Cs4CdHgBr2 (Amm2) / hybrid DFT (HSE06) / density of states within about 0.4 eV of the Fermi energy: 0.378 states/eV per atom / ΔE_mix vs. Cmcm Cs2HgBr and Cmcm Cs2CdBr: -1.483 meV/atom
Fe2IrAu (C2/m) / DFT (r2SCAN) / density of states within about 0.4 eV of the Fermi energy: 0.662 states/eV per atom / spin polarisation in the vicinity of the Fermi level: -51.96 % / highest phonon frequency at q = 0 for the cell used in the calculation: 239.3 cm⁻¹ / largest atomic spin magnetic moment: 3.276 Bohr magnetons
Zr3Rh2Cu (P4/mmm) / DFT (PBEsol) / density of states within about 0.4 eV of the Fermi energy: 0.846 states/eV per atom / highest phonon frequency at q = 0 for the cell used in the calculation: 218.8 cm⁻¹
rutile ruthenium(IV) oxide / HISS / density of states within about 0.4 eV of the Fermi energy: 0.119 states/eV per atom
Ti2VC2Si (P3m1) / hybrid DFT (HSE06) / density of states within about 0.4 eV of the Fermi energy: 0.244 states/eV per atom
Yb2AgRu3Si4 (C222) / TPSS / density of states within about 0.4 eV of the Fermi energy: 0.497 states/eV per atom
In2Ga4AsP3BiSb (C2) / MS0 / density of states within about 0.4 eV of the Fermi energy: 0.055 states/eV per atom
Ag2PbSeTe2 (Cmc21) / BLYP / density of states within about 0.4 eV of the Fermi energy: 0.584 states/eV per atom
NiCu2Ag (P2/m) / DFT (PBEsol) / density of states within about 0.4 eV of the Fermi energy: 0.643 states/eV per atom / spin polarisation in the vicinity of the Fermi level: -9.06 % / VRH shear modulus G: 60.01 GPa / E_VRH: 160.5 GPa / highest phonon frequency at q = 0 for the cell used in the calculation: 273.9 cm⁻¹ / largest atomic spin magnetic moment: 0.125 Bohr magnetons
Nb6Pt3CuNi2 (C2/m), at 10 GPa / DFT (PBEsol) / density of states within about 0.4 eV of the Fermi energy: 0.642 states/eV per atom
Ag4SnSb (P4mm) / DFT (r2SCAN) / density of states within about 0.4 eV of the Fermi energy: 0.304 states/eV per atom
In3S2 (C2/m) / HISS / density of states within about 0.4 eV of the Fermi energy: 0.124 states/eV per atom
rocksalt mercuric selenide / DFT (r2SCAN) / density of states within about 0.4 eV of the Fermi energy: 0.467 states/eV per atom / highest phonon frequency at q = 0 for the cell used in the calculation: 157.6 cm⁻¹
Ca2N2H (C2/c) / hybrid DFT (HSE06) / density of states within about 0.4 eV of the Fermi energy: 0.176 states/eV per atom
Ta2Ni4Al3Ga3 (I4/mmm) / r2SCAN+rVV10 / density of states within about 0.4 eV of the Fermi energy: 0.399 states/eV per atom
LuMn2Ge2 (Fmmm) / AM05 / density of states within about 0.4 eV of the Fermi energy: 0.583 states/eV per atom / spin polarisation in the vicinity of the Fermi level: -10.46 % / largest atomic spin magnetic moment: 1.978 Bohr magnetons [measured: LuMn2Ge2 (I4/mmm): ordered moment 2.32 μB (polycrystal, for Mn, 2 K, neutron powder diffraction)]